{"compound": "K2CdCl4", "space_group": "C2/m", "system": "(100) surface, 22.9 Å film", "method": "HISS", "computed electronic band gap [eV]": 5.67}
{"compound": "TaNb2WC4", "space_group": "R3m", "method": "DFT-r2SCAN", "computed electronic band gap [eV]": 0.00}
{"compound": "HfZr3Nb", "system": "(010) film, about 14 Å thick (on the ordered crystal's own axes), with Sc for the outermost Zr", "method": "DFT-HSE06", "computed electronic band gap [eV]": 0.00}
{"compound": "TiV2WN2(010)", "space_group": "Imm2", "system": "4.2 Å thin film", "method": "PBEsol+DMFT", "computed electronic band gap [eV]": 0.00}
{"compound": "ordered GeSe0.75Te0.25", "space_group": "P21/m", "system": "isolated sheet, 1-layer slab", "method": "rev-vdW-DF2", "computed electronic band gap [eV]": 1.08}
{"compound": "La2ZnIn", "space_group": "P4/mmm", "method": "DFT-HSE06", "computed electronic band gap [eV]": 0.00}
{"compound": "PbBrI(010)", "space_group": "Pnma", "system": "11.2 Å thin film", "method": "HSEsol", "computed electronic band gap [eV]": 3.34}
{"compound": "CaRuSn", "system": "(100)-cut slab, ~9 Å thick, indexed on the ordered crystal's axes", "method": "DFT-PBEsol", "computed electronic band gap [eV]": 0.00}
{"compound": "YAu3(001)", "space_group": "Pmmn", "system": "5.1 Å thin film", "method": "DFT-HSE06", "computed electronic band gap [eV]": 0.00}
{"compound": "MgGaAlSe2Te2", "space_group": "C2", "method": "DFT (LDA)", "computed electronic band gap [eV]": 1.54}
{"compound": "Be2Nd2SiO7", "space_group": "P-421m", "method": "DFT-HSE06", "computed electronic band gap [eV]": 5.14}
{"compound": "lithium selenoindate", "space_group": "R-3m", "method": "DFT-HSE06", "computed electronic band gap [eV]": 1.62, "expt.": "LiInSe2 (Pna21): band gap 2.85 eV"}
{"compound": "MgLa2VO6", "space_group": "R-3", "method": "HISS", "computed electronic band gap [eV]": 4.09}
{"compound": "Sc2SiGeO7", "space_group": "P21", "method": "HLE16", "computed electronic band gap [eV]": 4.36}
{"compound": "γ′-GaSe", "space_group": "R-3m", "system": "sheet, 1 layer", "method": "DFT (LDA)", "computed electronic band gap [eV]": 1.75, "expt.": "GaSe (two tetralayers, P-6m2): band gap 3.0 eV (few layers, film, 2 layers, 77 K, STS)"}
{"compound": "Mn5Ge3", "space_group": "Im-3m", "method": "DFT-HSE06", "computed electronic band gap [eV]": 0.00, "expt.": "Mn5Ge3 (P63/mcm): band gap 0 eV (metallic, no gap)"}